First-principles data

| Crystal | Space group | Functional | Atomic volume [Å3/atom] | experiment |
|---|---|---|---|---|
| La3CuGeS7 | P63 | r2SCANh | 22.9 | volume 22.41 Å³/atom (296 K, diffraction) |
| Na2VIO7 | Pmna | r2SCAN+U | 15.2 | - |
| BiIr2SbS2 | P21 | r2SCAN+rVV10 | 19.0 | - |
| ScRh2Sn | Fm-3m | DFT-r2SCAN | 16.4 | - |
| CsOsCl6 | R-3 | r2SCAN+rVV10 | 27.2 | - |
| Ca2LuH7 | P3m1 | r2SCANh | 10.8 | - |
| VMn4CoAl2 | R3m | DFT-r2SCAN | 13.1 | - |
| Ti3VN4 | Pm-3m | DFT-r2SCAN | 9.4 | - |